Simulation summary

Formula & Symmetry & System & Functional & Remark & Atomic volume [Å3/atom] & measured \\
\hline
ZrTiS4 & P-4m2 & at 8 GPa & PET-OMat-S (machine-learned potential) & - & 18.2 & - \\
Ca2LaFeO6 & R-3 & -1.2% biaxial strain in the (0001) plane & DFT-PBE & - & 13.3 & - \\
α-CsCl & Pm-3m & -0.5% biaxial strain in the (111) plane & PW91 & - & 36.5 & unstrained CsCl (Pm-3m): volume = 35.04 Å³/atom (diffraction) \\
ZrTaSi$_{2}$ & Pmm2, #25 & pressure: 2.5 GPa & DFT-PBE & - & 16.6 & - \\
WVO$_{4}$ & Cmmm, #65 & - & PET-OMat-S (machine-learned potential) & doubtful: it relaxed to a cell whose proportions differ from the given one's by over 8% & 11.5 & - \\
TaNbO$_{5}$ & Pmc2$_{1}$, #26 & (010) in-plane biaxial strain of +3% & SevenNet-0 (machine-learned potential) & doubtful: it relaxed to a cell whose proportions differ from the given one's by over 8% & 19.6 & - \\
Pb$_{3}$Ta$_{3}$C$_{4}$Ge$_{2}$ & P3m1, #156 & - & DFT (LDA) & - & 18.7 & - \\
HfWO$_{4}$ & Cmmm, #65 & - & BLYP & - & 12.5 & - \\